{"compound": "gamma-Si3N4", "space_group": "Fd-3m", "system": "+1.6% uniaxial strain along [110], other dimensions held", "method": "r²SCAN", "reciprocal of the direction-averaged inverse hole effective mass [m0]": 0.737, "strain energy per atom [meV atom⁻¹]": 4.559, "uniaxial tensile stress (negative in compression) [GPa]": 11.34}
{"compound": "LiCN", "space_group": "Cc", "system": "at 0.5 GPa", "method": "SOGGA", "theoretical minimum vertical band gap [eV]": 4.803}
{"compound": "tetragonal Ir5Ni2", "space_group": "I4/mmm", "system": "at p = 2 GPa", "method": "GGA-PBEsol", "density of states within about 0.2 eV of the Fermi energy [states/eV per atom]": 1.161}
{"compound": "monoclinic ordered CdS0.25Se0.5Te0.25", "space_group": "P2/m", "method": "r²SCAN", "mean atomic volume [Å³ per atom]": 23.6}
{"compound": "orthorhombic InAsSTe2", "space_group": "Imm2", "method": "r²SCAN", "remark": "doubtful: it includes the strain energy of another functional's geometry", "E_form [eV per atom]": -0.06}
{"compound": "orthorhombic CaMg2Pt", "space_group": "Cmcm", "method": "r²SCAN", "density of states within about 0.2 eV of the Fermi energy [states/eV per atom]": 0.560}
{"compound": "cubic ordered Sc0.25Al0.75N", "space_group": "P-43m", "method": "r²SCAN+SOC", "mean atomic volume [Å³ per atom]": 11.4}
{"compound": "trigonal CaZrN2O8", "space_group": "P-3", "method": "MACE-MPA-0 (machine-learned potential)", "mean atomic volume [Å³ per atom]": 11.5}
{"compound": "monoclinic CrBi4Te7", "space_group": "C2/m", "system": "+1.6% equibiaxial strain in (010)", "method": "GGA-PBEsol", "magnetic moment per atom [μB per atom]": 0.33}
{"compound": "cubic Au2Sn", "space_group": "Fm-3m", "method": "WC", "density of states within about 0.2 eV of the Fermi energy [states/eV per atom]": 0.373, "average Fermi velocity [10⁵ m/s]": 11.63}
{"compound": "trigonal TaMoSi2C4", "space_group": "P3m1", "system": "ordered P3m1 structure with 40% unlike-atom pairs", "method": "OFR2", "remark": "doubtful: it includes the strain energy of another functional's geometry", "configurational energy relative to the ordered P3m1 structure containing 20% unlike pairs [meV atom⁻¹]": 100.9}
{"compound": "tetragonal CSe2", "space_group": "P4_2/mnm", "system": "at p = 1 GPa", "method": "mTASK", "remark": "doubtful", "electron effective mass m* [m0]": 1.38}
{"compound": "monoclinic ThZrTiO6", "space_group": "Cm", "system": "-1.6% uniaxial deformation along [100]", "method": "HSE", "mean atomic volume [Å³ per atom]": 13.7}
{"compound": "hexagonal HfCuSi", "space_group": "P6_3/mmc", "method": "HSE", "minimum optical phonon frequency ω_min at the Γ point (imaginary modes negative) [cm⁻¹]": 106.8}
{"compound": "tetragonal PtAu4Zn4", "space_group": "I4/mmm", "method": "r²SCAN", "mean atomic volume [Å³ per atom]": 15.7}
{"compound": "triclinic ScBiO3", "space_group": "P-1", "method": "SevenNet-l3i5 (machine-learned potential)", "mean atomic volume [Å³ per atom]": 15.2, "measured": "ScBiO3 (C2): volume 13.73 Å³/atom (diffraction)"}
{"compound": "hexagonal SrAgAs", "space_group": "P-6m2", "method": "GGA-PBEsol", "B0 [GPa]": 56}
{"compound": "monoclinic Cu2CaSiS3Se", "space_group": "Cm", "method": "GGA-PBEsol", "mean atomic volume [Å³ per atom]": 20.0}
{"compound": "cubic Pd7Cd", "space_group": "Fm-3m", "method": "HSE", "minimum optical phonon frequency ω_min at the Γ point (imaginary modes negative) [cm⁻¹]": 91.34}
{"compound": "C5H5BO4", "space_group": "P21/c", "system": "-1.2% biaxial strain in the (001) plane", "method": "r²SCAN+D3(BJ)", "mean atomic volume [Å³ per atom]": 9.3, "measured": "unstrained C5H5BO4 (P21/c): volume 10.04 Å³/atom (100 K, diffraction)"}
{"compound": "KLuTe2", "space_group": "P63/mmc", "method": "MACE-MPA-0 (machine-learned potential)", "C44 [GPa]": 13.27, "Poisson's ratio νH in the Hill approximation": 0.254, "vL (polycrystal) [km s⁻¹]": 2.884, "polycrystalline shear wave velocity [km s⁻¹]": 1.656, "θD from the mean sound velocity [K]": 167.2}
{"compound": "tetragonal MgPd2Ag", "space_group": "P4/mmm", "method": "HSE", "B0 [GPa]": 114}
{"compound": "rhombohedral Bi4S3", "space_group": "R-3m", "method": "LDA", "density of states within about 0.4 eV of the Fermi energy [states/eV per atom]": 0.157}
{"compound": "hexagonal MoCoGaC", "space_group": "P-6m2", "method": "HSE", "B0 [GPa]": 215}
{"compound": "tetragonal V4Fe5Ge", "space_group": "P4/mmm", "method": "MS-B86bl", "remark": "doubtful", "magnetic moment per atom [μB per atom]": 0.37}
{"compound": "TiIr", "space_group": "Pm-3m", "system": "at 12 GPa", "method": "AM05", "reflectance at 589 nm [%]": 44.73, "index of refraction at 589 nm": 3.642, "extinction coefficient k at 589 nm": 2.193, "index of refraction at 193 nm": 1.073, "extinction coefficient k at 193 nm": 2.789}
{"compound": "orthorhombic VRh", "space_group": "Cmmm", "system": "-1.5% uniaxial deformation along [010]", "method": "r²SCAN", "theoretical bandgap energy [eV]": 0.00}
{"compound": "Mg2Ti2Ir2InAl", "space_group": "P-4m2", "system": "+0.5% biaxial strain in the (001) plane", "method": "LAK", "reciprocal of the direction-averaged inverse hole effective mass [m0]": 0.653, "median optical transition energy E_med [eV]": 2.846}
{"compound": "tetragonal Hf4FeZn", "space_group": "P4/mmm", "method": "HSE", "density of states within about 0.2 eV of the Fermi energy [states/eV per atom]": 0.455}
{"compound": "trigonal SrTeWO6", "space_group": "P3", "method": "DD-r²SCANH", "theoretical bandgap energy [eV]": 5.01}
{"compound": "orthorhombic Sr3SiSe", "space_group": "Imma", "method": "vdW-DF-C09", "theoretical bandgap energy [eV]": 0.24}
{"compound": "rhombohedral BaSrRhSi", "space_group": "R3m", "method": "LAK", "remark": "doubtful", "average Fermi velocity [10⁵ m/s]": 2.802}